Simulation summary

formula; space group; system; experiment; theory; remark; result
hexagonal Gd2O3; P-3m1; (0001) surface plane, 17.9-Å-thick slab; -; WC; -; largest on-site spin moment 6.889 μ_B
Fe2Sc3InS8; R-3m; -; -; PBE; -; "largest on-site spin moment 3.186 μ_B; formation energy referenced to the Fd-3m phases of FeIn2S4 and FeSc2S4 13.87 meV per atom"
Li2MnO2; P-3m1; (0001) surface plane, 5.2-Å-thick slab; -; PBE+U; -; largest on-site spin moment 4.499 μ_B
K2MnS2; Ibam; -; ordered moment 2.279 μB (orthorhombic K2MnS2 type, single crystal, for Mn, 4 K, single-crystal neutron diffraction); r2SCAN+rVV10; not the ground state; largest on-site spin moment 4.341 μ_B
Al4P3As; P-4m2; neutral P vacancy (site 2 of 2), under +1.5% of biaxial strain in the (001) plane, 32-atom cell; -; r²SCAN; -; largest on-site spin moment 0.062 μ_B
MgV2O6; C2/m; neutral O monovacancy (v_O) (5-fold site), supercell of 27 atoms; -; PBE; doubtful; largest on-site spin moment 0.788 μ_B
LiMnO2; P2/c; -; LiMnO2 (Pmmn): ordered moment 3.69 μB (for Mn, at 11 K, by neutron diffraction, on a powder); PBE; -; largest on-site spin moment 3.444 μ_B
ZnCr2O4; I41/amd; -; -; PBEsol; -; largest on-site spin moment 2.965 μ_B
NiIBr; -; two-dimensional crystal; -; PBE; -; largest on-site spin moment 1.300 μ_B
AuCrO2; R-3m; -; -; vdW-DF-C09; -; largest on-site spin moment 2.811 μ_B
RhCuF8; Imm2; -; -; PBEsol; -; largest on-site spin moment 0.984 μ_B
rock-salt RbCl; Fm-3m; neutral Cl vacancy, 32-atom cell; -; AM05; -; largest on-site spin moment 0.136 μ_B
LaBi2FeO6; R3; -; -; PBE; -; largest on-site spin moment 4.122 μ_B
Ga2SeS; -; neutral Ga-on-Se antisite in a sheet, 32-atom cell; -; PBEsol; -; largest on-site spin moment 0.127 μ_B
HT-clinoenstatite MgSiO3; -; N-on-O substitution (N_O) (3-fold site), 4.17% N doping; -; PBEsol; doubtful; largest on-site spin moment 0.541 μ_B
ZnSnSi2O7; C2; Sb-on-Si substitution (Sb_Si), site fraction 1/6; -; PBE; -; largest on-site spin moment 0.214 μ_B